Computed values

crystal  space group  case  theory  remark  result  experimental value
calcium lead telluride (CaPbTe₂)  Cmmm, no. 65  -  r²SCAN  -  volume 34 Å³/atom  -
SiSn  Cm, no. 8  under an applied pressure of 6 GPa  PBEsol+D3(BJ)  -  volume 24 Å³/atom  -
CuPt3Al8  Pm-3m  -  r2SCAN+rVV10  -  density of states within about 0.4 eV of the Fermi level 0.360 states/eV per atom  -
ZrTiAgCu intermetallic  P4mm, no. 99  -  BEEF-vdW  -  volume 18 Å³/atom  -
ScTaO₄ (scandium tantalate)  C2/m, no. 12  -  HSE  -  formation energy -3.3 eV/atom  -
Mn₃Ga₂Al intermetallic  Cmmm, no. 65  sheared by +1.5% between the [010] and [001] axes  PBEsol+DMFT  -  largest lasting moment of a d shell in the paramagnet 2.730 μB; largest instantaneous moment of a d shell 3.090 μB  -
Pb₃CdSSe₃  Cm, no. 8  -  r²SCAN  -  volume 27 Å³/atom  -
K₂Ca₂IBr₅  P1, no. 1  -  r²SCAN  -  electron effective mass 0.37 m_e  -
KAlSbH  R3m, no. 160  -  PET-OMat-S (machine-learned potential)  -  volume 27 Å³/atom  -
BeHg₃S₂Se₂  Fmm2, no. 42  under biaxial strain of +1% in the (001) plane  HSE  -  calculated smallest direct gap 1.048 eV; energy relative to the unstrained cell 0.964 meV/atom; mean in-plane stress, positive in tension 0.642 GPa  -
kesterite Cu2ZnGeS4  I-4  -  PBE0-1/3  -  calculated smallest direct gap 3.391 eV  band gap 2.07 eV (300 K, optical transmission)
tantalum aluminum gallium germanide (Ta₈AlGaGe₂)  P422, no. 89  under biaxial strain of -2.4% in the (001) plane  HISS+SOC  -  density of states within about 0.4 eV of the Fermi level 0.388 states/eV per atom; energy relative to the unstrained cell 28.30 meV/atom; mean in-plane stress, positive in tension -10.93 GPa  -
CdAl4P4S  R3m  -  r²SCAN  -  electron effective mass 0.35 m_e  -
magnesium cadmium mercury telluride (Mg₃CdHg₂Te₆)  C2/m, no. 12  -  HLE17  -  electron effective mass 0.16 m_e  -
thallium potassium indium chloride (TlK₂InCl₄)  P2/m, no. 10  -  LDA  -  lowest optical phonon at the zone centre (negative if imaginary) 31.33 cm⁻¹  -
Ga₂NP  R3m, no. 160  +1% [1-100] uniaxial strain  TASK  -  calculated band gap 0.0 eV  -
potassium yttrium ruthenium hydride (KYRuH₆)  F-43m, no. 216  -  MACE-MPA-0 (machine-learned potential)  -  volume 11 Å³/atom  -
Rh₂Co₃Ni intermetallic  C2/m, no. 12  -  SevenNet-l3i5 (machine-learned potential)  -  bulk modulus 223 GPa  -
Sn₃As₂SeS₅  P1, no. 1  -  GGA-PBEsol  -  mean distance from Se to its nearest neighbour 2.454 Å  -
D022 NbAl3  I4/mmm  -2.4% biaxial strain in the (110) plane  r²SCAN  -  volume 15 Å³/atom  -
Al₃P₂As  P3m1, no. 156  -  HSE  doubtful: it includes the strain energy of another functional's geometry  formation energy -0.7 eV/atom  -
B20 PtAl  P2₁3, no. 198  -  CHGNet 0.3.0 (machine-learned potential)  -  lowest optical phonon at the zone centre (negative if imaginary) 54.75 cm⁻¹  -
cesium yttrium thallium selenide (CsY₂TlSe₄)  P-6m2, no. 187  -  B3PW91  -  calculated band gap 2.8 eV  -
La₂TeS  R3m, no. 160  -  r²SCAN  -  mean Fermi velocity 2.761 10⁵ m/s  -
AlSiCN  P3m1  +2.4% biaxial strain in the (0001) plane  GLLB-SC  -  calculated band gap 5.6 eV  -
NbCd₃ intermetallic  Pm-3m, no. 221  -  LDA  -  density of states within about 0.2 eV of the Fermi level 0.403 states/eV per atom; mean Fermi velocity 4.934 10⁵ m/s  -
Ba₂BiSbO₆  C2/m, no. 12  +3% [100] uniaxial strain  r²SCAN  -  volume 16 Å³/atom  unstrained Ba2BiSbO6 (C2/m): volume 15.54 Å³/atom (diffraction)
Cd₂SnSiP₄  I-4, no. 82  under biaxial strain of -1.2% in the (110) plane  r²SCAN  -  lattice constant c 10.92 Å; density 4.477 g/cm³; mean distance to the nearest neighbour 2.356 Å; shortest distance from Sn to its first shell of neighbours 2.503 Å; longest distance from Sn to its first shell of neighbours 2.512 Å; strain normal to the (110) plane 0.920 %  -
CdSe  R3m  -  LDA  -  calculated band gap 0.4 eV  CdSe (P63mc): band gap 1.74 eV (300 K)
zirconium tin selenide (ZrSnSe₄)  P-1, no. 2  -  rVV10  -  calculated band gap 0.0 eV  -
Sn₅STe₄  R-3m, no. 166  -  M08-HX  doubtful  calculated smallest direct gap 1.964 eV  -
B-tantalum(V) oxide  -  (001) biaxial strain, ε∥ = -1.5%, ε⊥ = 0  GGA-PBEsol  -  calculated smallest direct gap 3.501 eV  unstrained Ta2O5 (Amm2): band gap 4.0 eV (powder, diffuse reflectance)